Computed values

r2SCAN+D4+SOC run on Ag2O3 in Fdd2, no. 43, [001] axis strained uniaxially by +3% finished: calculated smallest direct gap = 0.935 eV
PBEsol run on VTiGe in P-62m, no. 189 finished: volume = 14.8 Å³ per atom
r2SCAN run on CuAgCdGeS3Se in P1, no. 1 finished: mean electron mass = 0.11 electron masses
PBEsol run on Ti3VC2N2 in Cmmm, no. 65 finished: elastic Debye temperature = 977.4 K
HSE06 run on WRuAg2 in Amm2, no. 38 finished: energy of formation = 0.66 eV per atom
r2SCAN+D3(BJ) run on ZnIn2GeO6 in R3, no. 146 finished: static permittivity = 14.2
rVV10 run on Pt5S3Se5Te2 in P3m1, no. 156, pressure: 2 GPa finished: volume = 21.0 Å³ per atom
revM06 run on MgH2CdO2Cl2 in P3m1, no. 156 finished: calculated smallest direct gap = 6.269 eV
r2SCAN run on wurtzite InN in P63mc, -2.4% uniaxial strain along [11-20] finished: volume = 15.4 Å³ per atom [observed: unstrained InN (P63mc): volume = 15.39 Å³/atom (diffraction)]
HSE06 run on W2CoIr3 in R-3m (remark: not the ground state) finished: energy of formation = 0.17 eV per atom
BLYP run on CuSbTe in Pnma finished: volume = 31.6 Å³ per atom
SevenNet-l3i5 (machine-learned potential) run on Ba3InO4F in I4/mcm, no. 140 finished: lowest optical phonon at the zone centre (negative if imaginary) = -61.21 cm⁻¹
LDA run on gamma-TiCu finished: volume = 13.2 Å³ per atom [observed: volume = 14.22 Å³/atom (diffraction)]
PBEsol run on MgCdSSe in P3m1, no. 156, pressure: 8 GPa finished: lowest optical phonon at the zone centre (negative if imaginary) = 24.48 cm⁻¹
LDA run on Hf2Sn in Cmmm, no. 65, ε_biax = -1% in the (100) plane finished: density of states within about 0.2 eV of the Fermi level = 0.623 states/eV per atom, energy relative to the unstrained cell = 1.804 meV/atom, mean in-plane stress, positive in tension = -1.484 GPa
r2SCAN run on ScBiSe in I4/mmm finished: lowest optical phonon at the zone centre (negative if imaginary) = -27.67 cm⁻¹
PBEsol run on Y2Ni2Al in Immm, no. 71, in the Er2Ni2Al lattice finished: density of states within about 0.2 eV of the Fermi level = 0.730 states/eV per atom
HSE06 run on B3AlP3As in Amm2, no. 38, pressure: 1.5 GPa finished: calculated band gap = 0.45 eV
PBEsol run on W4C3 in Cmmm, on the lattice of V4C3 finished: resistivity at 300 K = 23.5 μΩ cm
GW (G0W0 from r2SCAN) run on MgAs2O6 in P-31m finished: calculated smallest direct gap = 6.214 eV
PBEsol run on CGeSi6 in Cm, no. 8 finished: volume = 17.4 Å³ per atom
r2SCAN run on Rb2SrSn2Se4 in C2/m, no. 12 (remark: doubtful) finished: hole mass (harmonic mean over directions) = 0.636 m_e
PET-OMat-S (machine-learned potential) run on Ti2Pt2Cu2InAl in P-4m2, no. 115 finished: energy of formation = -0.60 eV per atom
MACE-MPA-0+D3(BJ) (machine-learned potential) run on GaAl2P3 in I-4m2, no. 119, [001] axis strained uniaxially by +1.2% finished: volume = 20.3 Å³ per atom
HSE06 run on Sc8Si5C in I-4, no. 82 finished: volume = 18.6 Å³ per atom
LDA run on Ca2Ag3Au3Ga4 in Imm2, no. 44 finished: energy of formation = -0.41 eV per atom
r2SCAN run on NbNi6Ga in P-6m2 (remark: doubtful) finished: resistivity at 300 K = 50.5 μΩ cm
PBEsol+SOC run on AlSc3Ru2 in P4/mmm, no. 123, in the MgSc3Ru2 lattice finished: density of states within about 0.2 eV of the Fermi level = 0.545 states/eV per atom
HSE06 run on 4H-ZnS in P6_3mc, no. 186, pressure: 7.5 GPa (remark: doubtful: the cell may not be fully relaxed) finished: change in volume = -8.359 %
PBEsol run on BaFeZnF6 in P312 finished: volume = 15.6 Å³ per atom
r2SCAN run on In6PSb3As2 in C2 finished: density = 5.485 g/cm³, mean distance to the nearest neighbour = 2.670 Å, lattice constant a = 6.303 Å, lattice constant b = 18.83 Å, lattice constant c = 6.301 Å, β of the conventional cell = 90.01 °
TASK run on ZnAlSbTe in R3m, no. 160 finished: hole mass (harmonic mean over directions) = 0.245 m_e